Calculated properties

Q: What does DFT-LDA give for SiGa (F-43m)?
A: The N(E) within ~0.2 eV of E<sub>F</sub> is 0.562 states/eV per atom and the ⟨v<sub>F</sub>⟩ is 7.826 10⁵ m/s.

Q: What does MACE-MPA-0+D3(BJ) (machine-learned potential) give for monoclinic SnSiO<sub>4</sub> (P2<sub>1</sub>) (+1% biaxial strain in the (001) plane)?
A: The mean atomic volume is 18.0 A^3/atom.

Task: estimate the PW91 result for tetragonal CsMn<sub>2</sub>P<sub>2</sub> (I4/mmm) (-1.6% biaxial strain in the (001) plane).
Answer: calculated VBM–CBM gap 0.00 eV

Q: What does DFT (PBE) give for trigonal MgMn<sub>2</sub>Te<sub>3</sub> (P-3m1) (on the lattice of CdMn2Te3)?
A: The magnetic moment is 0.00 Bohr magnetons per atom.

Q: What does GLLB-SC give for trigonal Sc<sub>2</sub>Ge<sub>2</sub>Te<sub>5</sub> (P-3m1) (+2.4% biaxial strain in the (0001) plane, other dimensions held)?
A: The calculated VBM–CBM gap is 1.31 eV.

Task: estimate the revTPSS result for trigonal Al<sub>2</sub>PCl (P3m1).
Answer: hole effective mass (harmonic mean over directions) 1.484 m0

Task: estimate the SevenNet-0 (machine-learned potential) result for lonsdaleite silicon (+1.2% biaxial strain in the (0001) plane).
Answer: mean atomic volume 20.8 A^3/atom
Experimentally, unstrained Si (Fd-3m) has a volume of 20.02 Å³/atom (300 K, diffraction).

Task: estimate the DFT (PBE) result for Sr2ZrTiO6 (Fm-3m) (+3% uniaxial strain along [111]).
Answer: calculated E<sub>g</sub>^dir 2.405 eV